hybrid DFT (HSE06) gives θ-Al2O3 a calculated band gap of 6.6 eV. Experiment gives Al2O3 (C2/m) a band gap of 7.4 eV (θ). hybrid DFT (HSE06) predicts that CuAl2AsSe2 (I-4m2) has a net magnetic moment μ of 0.0 μ_B/atom. DFT (r2SCAN) gives costibite CoSbS (Pmn21) a mass per unit volume of 6.91 g/cm³, an E_coh of 3.74 eV/atom and a DOS(EF) of 0.043 per eV per atom. In the lab, it shows a density of 6.87 g/cm³ (marcasite type, 298 K, ordered, mineral costibite, X-ray density). hybrid DFT (HSE06) gives SrCa2Al6C6 (P-31m) a calculated direct gap Eg^dir of 1.77 eV. HSE06 with spin-orbit coupling gives GaAl3Sb3As (Pmn2_1) a minimum direct gap minus fundamental gap from HSE06 with spin-orbit coupling of 0.14 eV and a HSE06 band gap reduction due to spin-orbit coupling of 0.19 eV. DFT (r2SCAN) gives Mg32TeSe25S6(10-10) (P-6m2) a γ_surf of 0.7 J/m2. DFT (r2SCAN) predicts that CaCdHf2O6 (Pmc2_1) has a bulk modulus B of 179 GPa. r²SCAN+rVV10 predicts that GeNb2Te4 (P-1) has a net magnetic moment μ of 0.0 μ_B/atom. DFT (r2SCAN) gives Mg2V4B9 (P-3m1) a volume of 9 Å³/atom. r²SCAN+rVV10 predicts that KZr2Se3S (Cmcm) has a net magnetic moment μ of 0.1 μ_B/atom. r²SCAN+rVV10 predicts that Ce2Ac2O7 (Fd-3m) has a volume of 17 Å³/atom. r²SCANh gives InTi8Si15O47F (P1) an enthalpy of formation of -3.1 eV/atom. DFT (r2SCAN) gives PbPtTeO6 (P-31c) a high-frequency dielectric constant ε∞ (r2SCAN) of 5.20. DFT (r2SCAN) gives ReIrSi2 (P2_1) an enthalpy of formation of -0.4 eV/atom. DFT (PBEsol) gives VNi2Be(11-22) (P6_3/mmc) (NM calculation) a workfunction of 4.7 eV. DFT (r2SCAN) gives Li5Cd2N3 (R-3m) a net magnetic moment μ of 0.0 μ_B/atom. DFT (r2SCAN) gives the (0001) surface of Ti2InN (P63/mmc) a γ_surf of 1.9 J/m2. r²SCAN+rVV10 predicts that TlAgHg2S4 (Pmn2_1) has an enthalpy of formation of -0.2 eV/atom. hybrid DFT (HSE06) predicts that Cs2Cu2ThS4 (C2/m) has a calculated direct gap Eg^dir of 2.10 eV and a mass per unit volume of 5.29 g/cm³. DFT (r2SCAN) gives Be3Al2P4 (I-42m) an enthalpy of formation of -0.5 eV/atom. r²SCAN+rVV10 gives Pr3RhTe4(100) (Cc) a γ_surf of 0.8 J/m2. DFT (r2SCAN) predicts that the (001) surface of MoAs2S (P-1) has a workfunction of 4.6 eV. r²SCAN+U predicts that RbMoO(PO4)Cl (P4/nmm) has a largest atom-resolved magnetic moment of 0.42 μB, a μ0M of 0.00 T and a FM stabilisation energy against the most favourable competing order of -2 meV per magnetic atom. Measurements on it find an ordered moment of 0.53 μB (for Mo, at 1.5 K, by neutron diffraction, on a powder). r²SCAN+U predicts that Ni8CrGe7Te8O48 (P312) has an enthalpy of formation of -1.4 eV/atom. DFT (r2SCAN) predicts that Ba8RuTa15O48 (P312) has an enthalpy of formation of -3.2 eV/atom. DFT (r2SCAN) predicts that Gd4NiHf2O12 (P1) (remark: the magnetic order is undecided) has a largest atom-resolved magnetic moment of 6.83 μB, a μ0M of 0.00 T and a FM stabilisation energy against the most favourable competing order of -2 meV per magnetic atom. the study of a defect in DD-RSH-CAM (with r²SCAN+rVV10's lattice and size correction) predicts that F vacancy in Ba2MgHgP2F2 (P-4m2) has a DD-RSH-CAM donor ionization energy of 0.22 eV and a DD-RSH-CAM depth of the deepest anion vacancy defect level, measured from the nearer of the VBM and CBM of 0.22 eV. r²SCAN+U gives CuTaWO6 (P-42_1m) a mass per unit volume of 8.26 g/cm³ and a decomposition energy (negative if stable) of 50 meV atom⁻¹. DFT (r2SCAN) gives a neutral Ca vacancy in CaRhAs (Pnma) (Ca-rich) a formation energy of 2.8 eV. DFT (r2SCAN) predicts that ThNbC2 (Pnma) has a shear modulus of elasticity of 110 GPa and an elastic modulus (E) of 280 GPa. DFT (r2SCAN) gives Al35O3N33 (P3m1) a volume of 11 Å³/atom. DFT (r2SCAN) gives Na2Cr2O7 (P-1) a mass per unit volume of 2.85 g/cm³, a decomposition energy (negative if stable) of -13 meV atom⁻¹ and an E_coh of 4.58 eV/atom. In the lab, it shows a density of 2.52 g/cm³ (286 K) and a cohesive energy of 4730.6 kJ/mol (enthalpy of atomisation at 298 K).